Task: estimate the r²SCAN result for HfTaCoNiSi2 (space group R3m).
Answer: rigidity modulus 110 GPa and modulus of elasticity 277 GPa

Task: estimate the r2SCAN+U result for MoInO3 (space group R3c).
Answer: rigidity modulus 69 GPa

Q: What does r²SCAN give for ThVN3 (space group R3c)?
A: The rigidity modulus is 66 GPa and the modulus of elasticity is 175 GPa.

Q: What does r²SCAN give for LaTa7O19 (space group P-6c2)?
A: The rigidity modulus is 36 GPa and the modulus of elasticity is 103 GPa.

Task: estimate the r²SCAN result for Pt2PdTa (space group I4/mmm).
Answer: rigidity modulus 114 GPa and modulus of elasticity 300 GPa

Q: What does r²SCAN give for antifluorite Mg2Ge (space group Fm-3m)?
A: The rigidity modulus is 50 GPa and the modulus of elasticity is 115 GPa.
When it is measured, the shear modulus is 46.9 GPa (single crystal, isotropic average of measured single-crystal elastic constants).

Q: What does r²SCAN give for TiAl2ZnN4 (space group Pc)?
A: The rigidity modulus is 91 GPa and the modulus of elasticity is 236 GPa.

Task: estimate the r²SCAN result for BeMn2Dy2B7 (space group Pmc2_1).
Answer: rigidity modulus 182 GPa and modulus of elasticity 409 GPa